Computed values

ordered AlSb0.2P0.2As0.6 (No. 8)
functional: r2SCAN meta-GGA
remark: doubtful: it includes the strain energy of another functional's geometry
E_f: -0.55 eV atom⁻¹

LiZn3 (P63/mmc)
functional: GGA-PBE
theoretical energy gap: 0.00 eV

Ge7SiSn4 (No. 156), neutral Si-on-Ge antisite defect (site 7 of 7), 36-atom cell, from the pure elements
functional: MACE-MPA-0 (machine-learned potential)
formation energy E_f: 0.19 eV

GaSTeTl (No. 160)
functional: DFT-LDA
remark: doubtful
average vF: 3.833 10⁵ m/s

W, Mo at a substitutional site, 3.12% Mo
functional: DFT-LDA
lattice parameter a: 3.141 angstrom
average distance from the dopant site to its 8 nearest neighbors: 2.718 angstrom
change in average atomic volume: -0.134 %

GeSb2Se2Te2 (R-3m)
functional: DFT-LDA
remark: doubtful: the average over energy may be far from the value at the Fermi level itself, and can even change the other way
near-Fermi-level density of states (DOS, window half-width ≈ 0.4 eV): 0.317 states/eV per atom

Na2O3Zn2 (No. 14), neutral vacancy on the Zn sublattice, 28-atom cell
functional: PBEsol+D3(BJ)
total magnetization of the cell: 1.973 Bohr magnetons
maximum spin magnetic moment on a single atom: 0.325 Bohr magnetons

Rh(111) surface, 10.9 Å film
functional: GGA-PBEsol
vacuum work function: 5.31 eV
observed: work function = 5.4 eV (fcc, (111) face)